DFT results

Pd₃Bi₅Sb (space group P31m) by r2SCAN with spin-orbit coupling -> Fermi-surface-averaged spin splitting in r²SCAN 133 meV
CuSi2P3 (space group Cc) by a calculation of effective masses (r2SCAN on HSE06's structure, without spin-orbit coupling) -> energy separation between the VBM and the opposite-spin valence band edge 0.00 eV, r2SCAN mean effective mass m* of the heavier carrier type 0.60 m₀
Ba₃Cd₂Sb₄ (space group C2/m) by r2SCAN+rVV10 -> volume per atom 35 Å³ per atom; vs measured: volume = 34.31 Å³/atom (120 K, diffraction)
BeB2 (space group P6/mmm) by r2SCAN -> ρ 2.38 g/cm³, signed distance to the hull of all other phases (positive above) 252 meV/atom, cohesion energy 5.25 eV per atom, D(EF) 0.15 per eV per atom; vs measured: BeB2 (phase not stated): density = 2.42 g/cm³ (pycnometry)
W2ReOs4BeB2 (space group Cmc21) by r2SCAN -> ρ 18.35 g/cm³, signed distance to the hull of all other phases (positive above) 178 meV/atom, cohesion energy 7.28 eV per atom, D(EF) 0.61 per eV per atom
double perovskite Cs₂AgAsCl₆ (space group Fm3̄m) by r2SCAN -> conduction-band effective mass 0.36 m₀
Ti₄CuP (space group P4/mcc) by r2SCAN -> formation enthalpy -0.5 eV per atom
RbNaHfO₃ (space group Cmcm) by r2SCAN -> net spin moment 0.0 μB/atom
LiBaAs (space group P6̄m2) by r2SCAN+rVV10 with independent particles and HSE06's gap, where absorption reaches 1 per μm -> photon energy at which the absorption coefficient reaches 1 μm⁻¹ 1.24 eV
CdI2-type titanium dibromide (space group P3̄m1) by rev-vdW-DF2 -> formation enthalpy -1.1 eV per atom; vs measured: formation enthalpy = -398 kJ/mol, or -1.37 eV/atom (CdI2 type)
ordered CsHg₀.₅Cd₀.₅Br₃ (space group P3̄m1) by HSE06 -> theoretical minimum direct energy gap 2.97 eV
Ta4ReP5 (space group I4/m) by r2SCAN -> flat-surface solar absorptance 34 %, Q_LSP (−ε′/ε″) at 532 nm 0.34, optical reflectance for 532 nm light 60 %, light transmittance τv of a layer of thickness 10 nm under daylight illumination 19 %
TlAgSe (space group Pnma) by HSE06 -> volume per atom 25 Å³ per atom; vs measured: volume = 25.11 Å³/atom (diffraction)
bismuth oxyiodide (space group I4/mmm) by r2SCAN+rVV10 -> εs 46
Ca₂HfN₂H (space group P3̄m1) by r2SCAN -> formation enthalpy -1.3 eV per atom
K₂Ga₂Al₃F₁₃ (space group C2/m) by r2SCAN+rVV10 -> ρ 3.18 g/cm³, signed distance to the hull of all other phases (positive above) 101 meV/atom, cohesion energy 4.82 eV per atom
Sc2Sn3S7 (space group C2/m) by r2SCAN+rVV10 -> formation enthalpy -1.2 eV per atom
La₂CBr (space group P3̄m1) by r2SCAN -> net spin moment 0.2 μB/atom
titanium(III) oxyfluoride (space group P2₁/c), spin polarization neglected by r2SCAN+rVV10 -> volume per atom 11 Å³ per atom
potassium stannate (space group Cmc2₁) by r2SCAN -> formation enthalpy -1.8 eV per atom
TlSbAs₄S₂ (space group Pc) by r2SCAN+rVV10 -> hole effective mass in the heaviest direction 2.29 m₀, splitting between the top two valence bands at the VBM 0.29 eV, closest approach in energy of the next band to the lowest conduction band in the vicinity of the CBM 0.07 eV, minimum VB1–VB2 splitting over states near the VBM 0.00 eV, mean in-plane effective mass of holes mh* 0.96 m₀
AuAlSe₂ (space group Ibam) by r2SCAN+D4, averaged at 300 K -> ⟨mh*⟩ 0.33 m₀
Y₂CoTe₆ (space group Amm2) by r2SCAN+rVV10 -> flat-surface solar absorptance 50 %, Q_LSP (−ε′/ε″) at 633 nm 0.00, optical reflectance for 633 nm light 41 %
SrTe₃ (space group P4̄2₁m) by HSE06 -> theoretical E_gap 1.2 eV